Calculated properties

Within r2SCAN, BaTiF6 (space group R-3m) is found to have a mean atomic volume of 14.3 Å^3/atom.

Mo2Pb2NO5 (space group P4/mmm, no. 123) was studied in HSE06, where its mean atomic volume equals 12.5 Å^3/atom.

Within rev-vdW-DF2, PSF3 (space group Pmn2_1, no. 31) (8 GPa) is found to have a mean atomic volume of 13.5 Å^3/atom.

Within HSE06, Cs2InH5 (space group P4/mmm) is found to have a mean atomic volume of 22.3 Å^3/atom.

Ba4SiGe3 (space group Cm) (+1.6% uniaxial strain along [010]) was studied in r2SCAN, where its mean atomic volume equals 33.1 Å^3/atom.

Within MS-B86bl, GaNiPdTi (space group F-43m, no. 216) is found to have a mean atomic volume of 13.8 Å^3/atom.

Within PBEsol, AlNi4Zr5 (space group P4/m, no. 83) (under uniaxial strain of +1.6% in the [110] direction) is found to have a mean atomic volume of 16.6 Å^3/atom.

Within PET-MAD-S 1.6 (machine-learned potential), SrLaGa8 (space group C2/m) (+1% biaxial strain in the (001) plane) is found to have a mean atomic volume of 20.6 Å^3/atom.

AuC4P3 (space group Ima2, no. 46) was studied in rev-vdW-DF2, where its mean atomic volume equals 18.9 Å^3/atom.

Within GAM, Ga4NiCo2Ir (space group R-3m, no. 166) is found to have a mean atomic volume of 12.7 Å^3/atom.

Within HSE06, Ag3Rb2FrSb2 (space group R-3m, no. 166) is found to have a mean atomic volume of 36.2 Å^3/atom.

Within r2SCAN, PbCsI3 (space group Cmcm, no. 63) is found to have a mean atomic volume of 47.0 Å^3/atom. Experiment gives PbCsI3 (Pnma) a volume of 47.46 Å³/atom (295 K, diffraction).

HfCdF6 (space group P-3, no. 147) was studied in PBEsol, where its mean atomic volume equals 16.0 Å^3/atom.

LiS (space group I4/mmm) was studied in LDA, where its mean atomic volume equals 20.0 Å^3/atom.

SrKSb (space group P6_3/mmc, no. 194) was studied in SCAN+rVV10, where its mean atomic volume equals 34.8 Å^3/atom.

Hg3CdS2Te2 (space group R3m, no. 160) (under uniaxial strain of +1% in the [1-100] direction) was studied in MACE-MPA-0 (machine-learned potential), where its mean atomic volume equals 32.1 Å^3/atom.

Au5Ti3 (space group P4/mmm, no. 123) was studied in PET-OMat-S (machine-learned potential), where its mean atomic volume equals 17.2 Å^3/atom.

Within PBEsol, MgCd2Ni2O5 (space group Cm) is found to have a mean atomic volume of 12.2 Å^3/atom.

Within r2SCAN, CdZnAu2Mg4Ba2 (space group P4mm, no. 99) is found to have a mean atomic volume of 26.4 Å^3/atom.

Within MACE-MPA-0 (machine-learned potential), Hf2NbCr3N6 (space group P3m1, no. 156) is found to have a mean atomic volume of 9.9 Å^3/atom.

body-centered cubic Mo (under uniaxial strain of -1.2% in the [001] direction) was studied in SG4, where its mean atomic volume equals 15.3 Å^3/atom. Experiment gives unstrained Mo (Im-3m) a volume of 15.58 Å³/atom (diffraction).

Within PBEsol, Al6YLu (space group P4/mmm, no. 123) is found to have a mean atomic volume of 18.3 Å^3/atom.

Within PET-OMat-S (machine-learned potential), CuAu3 (space group Pm-3m, no. 221) is found to have a mean atomic volume of 16.5 Å^3/atom. As measured, CuAu3 (Pm-3m) has a volume of 15.76 Å³/atom (diffraction).

Within PBEsol, CdBr3 (space group C2) is found to have a mean atomic volume of 35.2 Å^3/atom.